Computed values

## Cd$_{4}$S$_{2}$TeSe (space group #82)
DFT-LDA results
volume per atom: 27 Å³/atom

## AlTa$_{4}$Ge (space group #97)
DFT (PBEsol) results
volume per atom: 17 Å³/atom

## AlGaSb$_{2}$ (space group #8)
SevenNet-0 (machine-learned potential) results
volume per atom: 30 Å³/atom

## SiSO (space group I212121)
vdW-DF3-opt2 results
volume per atom: 18 Å³/atom

## MoV$_{3}$ (space group #63)
r2SCAN+SOC results
volume per atom: 14 Å³/atom

## Hf3ZrTiSe10 (space group Cm)
r2SCAN+D3(BJ) results
volume per atom: 25 Å³/atom

## CuPtRhNb (space group #119)
DFT (PBEsol) results
volume per atom: 14 Å³/atom

## In$_{3}$MgSr (space group #119)
WC results
volume per atom: 28 Å³/atom

## Zn$_{2}$CdMgTe$_{4}$ (space group #8)
DFT (PBEsol) results
volume per atom: 31 Å³/atom

## Bi7SbS12 (space group Pm)
PET-OMAD-S+D3(BJ) (machine-learned potential) results
volume per atom: 23 Å³/atom

## GaCoY (space group #189)
r2SCAN meta-GGA results
volume per atom: 17 Å³/atom

## Ir$_{2}$MoTi$_{3}$ (space group #65)
PET-OMat-S (machine-learned potential) results
volume per atom: 15 Å³/atom

## CaWO4 (space group I41/a)
HSE06 hybrid DFT results
volume per atom: 13 Å³/atom
experimental value: volume 13.02 Å³/atom (298 K, diffraction)

## Al$_{3}$Ga$_{2}$PAs$_{4}$ (space group #44)
MACE-MPA-0 (machine-learned potential) results
volume per atom: 23 Å³/atom

## MgSb$_{2}$ (space group #64)
r2SCAN meta-GGA results
volume per atom: 29 Å³/atom

## Cu$_{6}$Pt$_{5}$Ni$_{3}$Co$_{2}$ (space group #1)
DFT (PBEsol) results
volume per atom: 12 Å³/atom